DFT results

At the hybrid DFT (HSE06) level, TiSnS4 (P-3m1) (+1.6% biaxial strain in the (0001) plane) shows a calculated Eg^dir of 1.121 eV.
At the PET-OMat-S (machine-learned potential) level, orthorhombic SnSi11 (C222, #21) (at 3 GPa) shows an atomic volume of 16.0 Å3/atom.
According to DFT (r2SCAN), a sheet of tin diselenide has an ionisation energy of 6.28 eV.
According to DFT (PBEsol), hexagonal zinc telluride (P6_3mc, #186) (at 4 GPa) has a relative volume change of -6.426 %.
At the PET-OMat-S+D3(BJ) (machine-learned potential) level, Li2TaNbO6 (I4mm) (+1.5% biaxial strain in the (001) plane) shows an atomic volume of 12.9 Å3/atom.
According to DFT (PBE), TiMoC2 (R-3m) has an atomic volume of 10.2 Å3/atom.
At the HSE06@PBE level, wurtzite GaAs (P63mc) (-2% biaxial strain in the (10-10) plane) shows a calculated Eg of 1.17 eV. Experiment gives unstrained GaAs (F-43m) a band gap of 1.5 eV (0 K).
According to DFT (PBE), hexagonal manganese telluride (P6_3/mmc, #194) (+1% biaxial strain in the (11-20) plane) has a Fermi-surface average of vF of 3.423 10⁵ m/s and a maximum site-projected spin moment of 3.812 μ_B. Experimentally, MnTe (P63/mmc) has an ordered moment of 4.62 μB (for Mn, at 2 K, by neutron diffraction, on a single crystal).